Computed values

We ran r2SCAN+D4 on BiCl3 [R32] and found that its holes' least distance to the next band, among the states near their edge is 0.47 eV, its hole mass in the lightest direction is 0.67 mₑ, its hole mass in the heaviest direction is 0.83 mₑ, its holes' distance to the next band at their edge is 0.86 eV, its mean mass of the heavier carrier is 0.72 mₑ and its ratio of the heavier carrier's mean mass to the lighter one's is 1.07.
We ran r2SCAN+D4 on orthorhombic Ag$_2$HgSI$_2$ [Cmc2$_1$] and found that its holes' least distance to the next band, among the states near their edge is 0.04 eV, its hole mass in the lightest direction is 1.35 mₑ, its hole mass in the heaviest direction is 2.34 mₑ and its holes' distance to the next band at their edge is 0.12 eV.
We ran r2SCAN+D4 on orthorhombic BiI$_3$ [Cmcm] and found that its holes' least distance to the next band, among the states near their edge is 0.01 eV, its hole mass in the lightest direction is 0.86 mₑ, its hole mass in the heaviest direction is 2.44 mₑ and its holes' distance to the next band at their edge is 0.20 eV.
When triclinic NbTe$_4$I [P-1] is calculated with r2SCAN+D4, the holes' least distance to the next band, among the states near their edge is 0.22 eV, the hole mass in the lightest direction is 0.40 mₑ, the hole mass in the heaviest direction is 1.94 mₑ, the holes' distance to the next band at their edge is 0.31 eV and the mean electron mass within the layers is 0.62 mₑ.
When alpha-BiI is calculated with r2SCAN+D4, the holes' least distance to the next band, among the states near their edge is 0.07 eV, the hole mass in the lightest direction is 0.51 mₑ, the hole mass in the heaviest direction is 35.43 mₑ and the holes' distance to the next band at their edge is 0.10 eV.
We ran r2SCAN+U on tetragonal LaFeO$_4$ [I4$_1$/amd] and found that its holes' least distance to the next band, among the states near their edge is 0.59 eV, its hole mass in the lightest direction is 0.63 mₑ, its hole mass in the heaviest direction is 2.94 mₑ and its holes' distance to the next band at their edge is 0.69 eV.
When trigonal MoAs$_2$Te$_2$ [P3m1] is calculated with r2SCAN+D4, the holes' least distance to the next band, among the states near their edge is 0.66 eV, the hole mass in the lightest direction is 1.44 mₑ, the hole mass in the heaviest direction is 4.60 mₑ, the holes' distance to the next band at their edge is 0.94 eV and the mean hole mass within the layers is 1.44 mₑ.
When cubic Cr$_2$O$_3$ [Ia-3] is calculated with r2SCAN+U, the holes' least distance to the next band, among the states near their edge is 0.00 eV, the hole mass in the lightest direction is 6.20 mₑ, the hole mass in the heaviest direction is 6.20 mₑ, the holes' distance to the next band at their edge is 0.05 eV, the distance from the electrons' edge to the other spin's is 0.54 eV and the distance from the holes' edge to the other spin's is 2.06 eV.
When tetragonal Cu$_2$HgI$_4$ [I-4] is calculated with r2SCAN+D4, the holes' least distance to the next band, among the states near their edge is 0.00 eV, the hole mass in the lightest direction is 1.13 mₑ, the hole mass in the heaviest direction is 1.20 mₑ, the holes' distance to the next band at their edge is 0.00 eV, the greatest mass of either carrier in any direction is 1.20 mₑ and the greater of the two carriers' density-of-states masses is 2.33 mₑ.
When trigonal Ge$_2$Te$_3$Br$_4$ [P-3m1] is calculated with r2SCAN+D4, the holes' least distance to the next band, among the states near their edge is 0.37 eV, the hole mass in the lightest direction is 0.44 mₑ, the holes' distance to the next band at their edge is 0.74 eV and the mean electron mass within the layers is 0.27 mₑ.
We ran r2SCAN+D4 on GaSe [P-6m2] and found that its holes' least distance to the next band, among the states near their edge is 1.08 eV, its hole mass in the lightest direction is 0.16 mₑ, its hole mass in the heaviest direction is 1.67 mₑ, its holes' distance to the next band at their edge is 1.29 eV, its distance from the electrons' edge to the other spin's is 0.00 eV and its distance from the holes' edge to the other spin's is 0.00 eV. In the lab, GaSe (P-6m2) shows a hole mass of 1.1 m_e (epsilon (AB stacking), in the basal plane, 85 K, ARPES).
We ran r2SCAN+D4 on stibnite Sb2S3 [Pnma] and found that its holes' least distance to the next band, among the states near their edge is 0.00 eV, its hole mass in the lightest direction is 0.82 mₑ, its hole mass in the heaviest direction is 1.87 mₑ, its holes' distance to the next band at their edge is 0.17 eV, its distance from the electrons' edge to the other spin's is 0.00 eV and its distance from the holes' edge to the other spin's is 0.00 eV.
We ran r2SCAN+D4 on trigonal Ge$_4$TeSe$_3$ [P3m1] and found that its holes' least distance to the next band, among the states near their edge is 0.37 eV, its hole mass in the lightest direction is 0.52 mₑ, its hole mass in the heaviest direction is 0.93 mₑ, its holes' distance to the next band at their edge is 0.90 eV and its mean hole mass within the layers is 0.52 mₑ.
When 2H-MoSe2 [P63/mmc] is calculated with r2SCAN+D4, the holes' least distance to the next band, among the states near their edge is 0.29 eV, the hole mass in the lightest direction is 0.78 mₑ, the hole mass in the heaviest direction is 1.21 mₑ, the holes' distance to the next band at their edge is 0.96 eV and the mean electron mass within the layers is 0.62 mₑ. When MoSe2 (P63/mmc) is measured, the hole mass is 0.6 m_e (monolayer, 80 K, micro-ARPES).
When orthorhombic DyCrO$_3$ is calculated with r2SCAN+U, the holes' least distance to the next band, among the states near their edge is 0.00 eV, the hole mass in the lightest direction is 3.27 mₑ, the hole mass in the heaviest direction is 4.20 mₑ, the holes' distance to the next band at their edge is 0.00 eV, the distance from the electrons' edge to the other spin's is 0.00 eV and the distance from the holes' edge to the other spin's is 0.00 eV.
We ran r2SCAN+D4 on AsTeI [P3m1] and found that its holes' least distance to the next band, among the states near their edge is 0.59 eV, its hole mass in the lightest direction is 0.52 mₑ, its hole mass in the heaviest direction is 1.05 mₑ, its holes' distance to the next band at their edge is 0.72 eV and its mean electron mass within the layers is 0.51 mₑ.
When rhombohedral lanthanum orthochromite [R-3c] is calculated with r2SCAN+U+rVV10, the holes' least distance to the next band, among the states near their edge is 0.04 eV, the hole mass in the lightest direction is 3.68 mₑ, the hole mass in the heaviest direction is 4.60 mₑ and the holes' distance to the next band at their edge is 0.12 eV.
When orthorhombic Hg$_2$SbBr [Pmma] is calculated with r2SCAN+D4, the holes' least distance to the next band, among the states near their edge is 0.00 eV, the hole mass in the lightest direction is 0.23 mₑ, the hole mass in the heaviest direction is 2.13 mₑ, the holes' distance to the next band at their edge is 0.24 eV and the mean mass of the heavier carrier is 0.46 mₑ.
We ran r2SCAN+D4 on GaBr3 [P63/mmc] and found that its holes' least distance to the next band, among the states near their edge is 0.00 eV, its hole mass in the lightest direction is 0.55 mₑ, its hole mass in the heaviest direction is 2.24 mₑ, its holes' distance to the next band at their edge is 0.48 eV and its limited density-of-states mass of the electrons is 2.09 mₑ.
When Cd3Se2Br2 [Pmc21] is calculated with r2SCAN+D4, the holes' least distance to the next band, among the states near their edge is 0.05 eV, the hole mass in the lightest direction is 0.34 mₑ, the holes' distance to the next band at their edge is 0.13 eV and the mean hole mass within the layers is 0.55 mₑ.
When YTeBr [P21/m] is calculated with r2SCAN+D4, the holes' least distance to the next band, among the states near their edge is 0.02 eV, the hole mass in the lightest direction is 0.38 mₑ, the hole mass in the heaviest direction is 8.84 mₑ, the holes' distance to the next band at their edge is 0.12 eV, the ratio of the heaviest to the lightest hole mass within the layers is 3.7 and the hole mass in the lightest direction within the layers is 0.38 mₑ.